Calculated properties

Calculations on Ca3Ge2O8Sr [Pm] with PBEsol yield an enthalpy of formation of -2.5 eV per atom.
Calculations on Ag2Ba3Mg [P4/mmm] with AM05 yield a mean density of states in a window of roughly ±0.4 eV centred on EF of 0.924 states/eV per atom.
With r2SCAN-L, we obtain for D03 Fe3Ga [Fm-3m] a mean density of states in a window of roughly ±0.2 eV centred on EF of 1.034 states/eV per atom, an average vF of 2.600 10⁵ m/s, a spin polarization near the Fermi level of -56.87 % and a maximum atom-resolved spin moment of 2.436 μB. Experimentally, it has an ordered moment of 2.5 μB (for Fe).
Calculations on Cs2SCl4Br2 [I4/mmm] with PBEsol yield an elastic constant C13 of 8.06 GPa, an elastic constant C33 of 15.77 GPa, an elastic constant C44 of 7.58 GPa, a Voigt-Reuss-Hill Poisson ratio ν_VRH of 0.260, a vL (polycrystal) of 2.369 km s⁻¹ and an aggregate shear-wave velocity VS of 1.350 km s⁻¹.